PET-OMat-S (machine-learned potential) gives orthorhombic Ti8CN7 (Cmmm, orthorhombic) (+2% biaxial strain in the (001) plane) an atomic volume of 10.0 A^3/atom.
PBE+D3(BJ) predicts that trigonal K2ZnSiH8 (P3m1, trigonal) (remark: doubtful) has a hole eff. mass (directional harmonic avg.) of 1.950 m0.
PET-OMat-S (machine-learned potential) gives ZrCuAl2 (P4/nmm) (remark: without LO-TO splitting) an ω_max(Γ) of 320 cm⁻¹.
LDA gives PtNi3GeSi3 (Pm) (+1.5% uniaxial strain along [001]) a N(E) within ~0.2 eV of EF of 0.350 states/eV per atom.
revPBE gives wurtzite CuCl (P6_3mc, hexagonal) (+1% biaxial strain in the (0001) plane) a strain energy Es of 0.640 meV/atom and an average in-plane stress (tensile positive) of 0.611 GPa.
LDA gives hexagonal intermetallic TaWCo6 (P-6m2, hexagonal) (-3% uniaxial strain along [0001]) a calculated bandgap of 0.00 eV.
vdW-DF-C09 gives rhombohedral intermetallic Li3Ga2 (R-3m, rhombohedral) a N(E) within ~0.2 eV of EF of 0.189 states/eV per atom.
rev-vdW-DF2 predicts that monoclinic NbSnSe2Te2 (P2/m, monoclinic) has a mean distance d_avg of the 6 nearest atoms from the Sn site of 2.972 Å.
r²SCAN predicts that famatinite Cu3SbS4 (I-42m, tetragonal) (-3% biaxial strain in the (100) plane) has an atomic volume of 18.9 A^3/atom. In the lab, unstrained Cu3SbS4 (I-42m) shows a volume of 19.49 Å³/atom (diffraction).
HSE06 gives YN (P63/mmc) a calculated minimum direct band gap of 1.976 eV. In the lab, YN (Fm-3m) shows a smallest direct gap of 1.45 eV (powder, optical absorption edge).
PBE predicts that tetragonal BaSrZr2O6 (barium strontium zirconium oxide) (P4/mmm, tetragonal) (+2.4% biaxial strain in the (001) plane) has a calculated minimum direct band gap of 3.142 eV.
PBEsol predicts that LaLuO3 (Pnma) (-0.8% biaxial strain in the (010) plane) has a length of lattice vector a of 5.932 Å, a lattice constant b of 8.399 Å, a unit-cell edge length c of 5.737 Å, a calculated density of 8.409 g cm⁻³, a mean nearest-neighbour (NN) spacing of 2.223 Å and a min. La–1NN distance of 2.347 Å.
PET-OMat-S (machine-learned potential) predicts that trigonal intermetallic Mo3Ru6Co (P3m1, trigonal) (-2.25% biaxial strain in the (0001) plane) has a strain energy Es of 23.62 meV/atom and an average in-plane stress (tensile positive) of -12.59 GPa.
r²SCAN predicts that GaBP2 (P-4m2) (on the lattice of InBP2) has a calculated minimum direct band gap of 1.351 eV.
PET-OMAD-S+D3(BJ) (machine-learned potential) predicts that trigonal MoSeTe (P-3m1, trigonal) (+3% biaxial strain in the (0001) plane) has a strain energy Es of 21.27 meV/atom and an average in-plane stress (tensile positive) of 5.526 GPa.
SCAN gives WReS2Se2 (P3m1) a N(E) within ~0.2 eV of EF of 0.448 states/eV per atom.
LDA gives monoclinic Cs2HgCl4 (cesium mercury chloride) (P2_1, monoclinic) (remark: doubtful: it includes the strain energy of another functional's geometry) an E_form of -1.61 eV/atom.
PBEsol gives tetragonal Ge3Sn (P-4m2, tetragonal) a calculated density of 5.423 g cm⁻³, a mean nearest-neighbour (NN) spacing of 2.543 Å, a length of lattice vector a of 4.181 Å, a unit-cell edge length c of 11.79 Å and a mean distance d_avg of the 4 nearest atoms from the Sn site of 2.618 Å.
PBEsol predicts that MgTaNbO6 (P42nm) (+2.25% biaxial strain in the (001) plane, other dimensions held) has a frequency of the lowest Γ-point optical mode (negative values denote imaginary frequencies) of -57.99 cm⁻¹, a mean electronic dielectric constant ε∞ of 5.541, a directionally averaged long-wavelength refractive index of 2.354 and an extraordinary minus ordinary refractive index of 0.097.
MACE-MPA-0 (machine-learned potential) predicts that hexagonal Ni2P (nickel phosphide) (P-62m, hexagonal) (-3.6% uniaxial strain along [0001], other dimensions held) has a strain energy Es of 10.30 meV/atom and an applied uniaxial stress (σ > 0 for tension) of -8.543 GPa.
PET-OMat-S (machine-learned potential) predicts that tetragonal NbP (niobium phosphide) (I4_1md, tetragonal) (+2.25% biaxial strain in the (001) plane) has an atomic volume of 16.6 A^3/atom.
PBEsol gives LiGaO2 (P3m1) an atomic volume of 10.8 A^3/atom. As measured, LiGaO2 (Pna21) has a volume of 10.75 Å³/atom (diffraction).
PBE gives monoclinic Hf3ZrC2N2 (C2/m, monoclinic) a min. Zr–1NN distance of 2.329 Å and a longest Zr–X distance (X = first-shell neighbor) of 2.331 Å.
AM05 predicts that V5B2Si (I4/mcm) (+2% biaxial strain in the (001) plane, other dimensions held) has a calculated bandgap of 0.00 eV.
PBE+D3(BJ) gives HfZrV2S8 (P2/m) (+6.75% shear strain between [010] and [100]) a mean nearest-neighbour (NN) spacing of 2.400 Å, a min. V–1NN distance of 2.371 Å and a longest V–X distance (X = first-shell neighbor) of 2.410 Å.
HSE06@PBE predicts that monoclinic MgZn3O4 (magnesium zinc oxide) (Cc, monoclinic) (-1% biaxial strain in the (001) plane) has a calculated bandgap of 3.16 eV. Experiment gives MgZn3O4 (alloy, P63mc) a band gap of 3.83 eV (film, optical absorption).
r²SCAN predicts that Nb2VW3 (Cmmm) has a N(E) within ~0.2 eV of EF of 0.676 states/eV per atom.
PBEsol gives tetragonal AgCuAl2S4 (silver copper aluminum sulfide) (I-4, tetragonal) a bulk elastic modulus of 83 GPa.
PW91 predicts that Sr2ZrNbO6 (P4/mmm) has a N(E) within ~0.2 eV of EF of 0.225 states/eV per atom.
PBEsol gives rhombohedral ScAlO3 (scandium aluminum oxide) (R3c, rhombohedral) (-1.5% biaxial strain in the (0001) plane) a length of lattice vector a of 4.994 Å, a unit-cell edge length c of 13.30 Å, a calculated density of 4.159 g cm⁻³, a mean nearest-neighbour (NN) spacing of 1.897 Å, a min. Al–1NN distance of 1.862 Å and a longest Al–X distance (X = first-shell neighbor) of 1.956 Å. When unstrained ScAlO3 (perovskite, Pnma) is measured, the density is 4.28 g/cm³.
PBEsol gives monoclinic K2La2SiC3O12 (Pm, monoclinic) a length of lattice vector a of 6.334 Å, a lattice constant b of 5.291 Å, a unit-cell edge length c of 8.294 Å, a calculated density of 3.656 g cm⁻³, a mean nearest-neighbour (NN) spacing of 1.604 Å and a β (conventional cell) of 90.23 °.
LDA gives hexagonal LiO (P6_3/mmc, hexagonal) (+0.75% biaxial strain in the (0001) plane) a me* of 0.93 m0.